First-principles data

PBEsol run on LaIr5 (space group P6/mmm) finished: formation energy = -0.2 eV/atom
HSE06@PBE run on Li2TaNbO6 (space group Amm2), +4.5% biaxial strain in the (100) plane, other dimensions held finished: calculated band gap = 5.5 eV
PW91 run on MnFeNi6 (space group P4/mmm), -1.2% biaxial strain in the (110) plane finished: density of states within about 0.2 eV of the Fermi level = 0.802 states/eV per atom, spin polarisation near the Fermi level = -32.18 %, largest spin moment on one atom = 3.265 μB
PBE run on Ti3Co3Ge2Si (space group P-62m) finished: formation energy = -0.7 eV/atom
PET-MAD-S 1.6+D3(BJ) (machine-learned potential) run on HfPtS4 (space group C2/m) finished: shear modulus (Hill average) = 25.01 GPa, Young's modulus (Hill average) = 62.09 GPa, Poisson's ratio (Hill average) = 0.241
B3LYP run on NiClI (space group R3m) finished: largest spin moment on one atom = 1.479 μB
PET-OMat-S (machine-learned potential) run on indium arsenide, +1% biaxial strain in the (001) plane finished: energy relative to the unstrained cell = 1.222 meV/atom, mean in-plane stress, positive in tension = 0.676 GPa
WC run on CsCl-type LuAg finished: bulk modulus = 94 GPa
r²SCAN run on Eu2HgAl (space group Fm-3m) finished: magnetic moment = 3.5 μB/atom
MACE-MPA-0 (machine-learned potential) run on SrMgTi2O6 (space group Fm-3m) finished: longitudinal speed of sound in a polycrystal = 8.505 km/s, transverse speed of sound in a polycrystal = 4.741 km/s, elastic Debye temperature = 689.8 K
r²SCAN+rVV10 run on Ti2SiGe (space group C2/m), -2.4% biaxial strain in the (010) plane finished: density of states within about 0.2 eV of the Fermi level = 0.451 states/eV per atom
PET-OMat-S (machine-learned potential) run on InAlPAs (space group Pmm2) finished: elastic Debye temperature = 327.2 K
PBE run on TaNb2N3 (space group P-3m1) finished: density of states within about 0.2 eV of the Fermi level = 0.458 states/eV per atom
PBEsol run on Y3Sc2Al3N8 (space group Cm) (remark: doubtful) finished: hole mass (harmonic mean over directions) = 0.811 m_e
PET-OMAD-S (machine-learned potential) run on In4GaSb5 (space group Imm2), +2.4% uniaxial strain along [001], other dimensions held finished: energy relative to the unstrained cell = 3.580 meV/atom, uniaxial stress, positive in tension = 1.437 GPa
PBE0@PBE run on zircon-type YAsO4 (space group I41/amd) finished: calculated smallest direct gap = 6.404 eV
PBEsol run on CaPb2Zr3O9 (space group Amm2), -1% uniaxial strain along [010] finished: lattice constant a = 12.33 Å, lattice constant b = 5.760 Å, lattice constant c = 6.026 Å, density = 6.768 g/cm³, mean distance to the nearest neighbour = 2.081 Å, shortest distance from Pb to its first shell of neighbours = 2.340 Å
HSE06 run on TiZrO4 (space group R-3m) finished: calculated smallest direct gap = 3.378 eV [lab value: TiZrO4 (alloy, Pbcn): band gap = 3.65 eV (diffuse reflectance at room temperature)]
PET-MAD-S 1.6 (machine-learned potential) run on HfPtS2Te2 (space group Cm) finished: volume = 25 Å³/atom
r²SCAN run on WSTe (space group P63mc) (remark: doubtful: it includes the strain energy of another functional's geometry) finished: formation energy = -0.4 eV/atom
PET-OMat-S (machine-learned potential) run on PtNi3Si4 (space group Pm), -1% biaxial strain in the (001) plane finished: energy relative to the unstrained cell = 2.137 meV/atom, mean in-plane stress, positive in tension = -2.658 GPa
B3LYP run on Sc2GeHfO7 (space group Cm), +2% biaxial strain in the (001) plane finished: calculated band gap = 6.5 eV
HSE06@PBE run on Cd8SSe7 (space group Pm), +4.5% shear strain between [100] and [010] finished: calculated band gap = 1.5 eV
rev-vdW-DF2 run on boron phosphide (space group P-6m2) finished: calculated smallest direct gap = 0.803 eV [lab value: BP (F-43m): smallest direct gap = 4.25 eV (film, photo- and electroreflectance)]